{"formula": "titanium niobium oxide (TiNbO4)", "sg": "#119", "xc": "r²SCAN", "DOS within ~0.2 eV of EF [states/eV per atom]": 0.409, "spin polarisation near the Fermi level [%]": 78.77, "largest single-site spin moment (m_max) [μ_B]": 0.404, "structural energy difference relative to the Pmn21 form [meV atom⁻¹]": 21.25}
{"formula": "lanthanum chromite", "sg": "#62", "case": "spins alternating (110) planes", "measured": "LaCrO3 (Pnma): ordered moment = 2.8 μB (powder, for Cr, neutron diffraction); LaCrO3 (orthorhombic, Pnma): optical gap = 3.4 eV (optical measurement)", "xc": "HSE06", "calculated minimum direct band gap [eV]": 4.440, "largest single-site spin moment (m_max) [μ_B]": 2.418}
{"formula": "ordered WGe0.5Si1.5", "sg": "#8", "case": "-1% uniaxial strain along [001]", "xc": "r²SCAN", "a-axis lattice constant [Å]": 8.531, "lattice constant b [Å]": 3.249, "cell length c [Å]": 6.422, "mass density [g/cc]": 10.56, "mean NN distance [Å]": 2.599, "shortest Si nearest-neighbour distance [Å]": 2.584}
{"formula": "Mg2GeZnO4", "sg": "Amm2", "xc": "PBEsol", "remark": "doubtful: it includes the strain energy of another functional's geometry", "formation energy from the elements [eV/atom]": -1.82}
{"formula": "barium lead tin oxide (BaPbSn2O6)", "sg": "#38", "case": "+1% biaxial strain in the (001) plane", "xc": "optB88-vdW", "energy difference ΔE with respect to the unstrained lattice [meV atom⁻¹]": 2.419, "direction-averaged in-plane stress σip (positive for tension) [GPa]": 2.574}
{"formula": "Sr2LuFeO5", "sg": "Ima2", "xc": "r²SCAN", "net magnetization [Bohr magnetons per atom]": 0.00}
{"formula": "TaSnS3Se", "case": "freestanding sheet", "xc": "rSCAN", "DOS within ~0.2 eV of EF [states/eV per atom]": 0.373}
{"formula": "indium aluminum gallium selenide (In6AlGaSe8)", "sg": "#38", "xc": "PBEsol", "calculated band gap [eV]": 0.32}
{"formula": "Zn3S2Te", "sg": "P3m1", "case": "+1% biaxial strain in the (0001) plane", "xc": "HSEsol", "calculated band gap [eV]": 1.30}
{"formula": "NiSi3P4", "sg": "#121", "case": "at 2 GPa", "xc": "r²SCAN", "lowest ω_opt(Γ) (< 0 if imaginary) [1/cm]": 146.6}
{"formula": "lithium niobate-type zinc metagermanate", "case": "+2% biaxial strain in the (0001) plane, other dimensions held", "xc": "HSE06@PBE", "calculated band gap [eV]": 3.04}
{"formula": "intermetallic AlW6", "sg": "#69", "xc": "GFN1-xTB (tight binding)", "lowest ω_opt(Γ) (< 0 if imaginary) [1/cm]": -71.44}
{"formula": "CdI2-type hafnium disulfide", "case": "+2% uniaxial strain along [1-100]", "xc": "LDA", "CBM effective mass [m0]": 0.53}
{"formula": "delta′-niobium nitride", "sg": "#194", "xc": "MS2", "DOS within ~0.2 eV of EF [states/eV per atom]": 0.191, "average Fermi velocity [10⁵ m/s]": 4.317}
{"formula": "potassium lithium bismuth iodide (K2LiBiI6)", "sg": "#225", "xc": "PBEsol", "mass density [g/cc]": 4.245, "mean NN distance [Å]": 3.157, "a-axis lattice constant [Å]": 11.82, "Li-site bond length averaged over the 6 nearest neighbours [Å]": 2.883}
{"formula": "NaLiSn4O6", "sg": "P-3m1", "case": "on the lattice of NaLiTi4O6", "xc": "PBE", "mean NN distance [Å]": 2.051, "Sn-site bond length averaged over the 6 nearest neighbours [Å]": 2.248}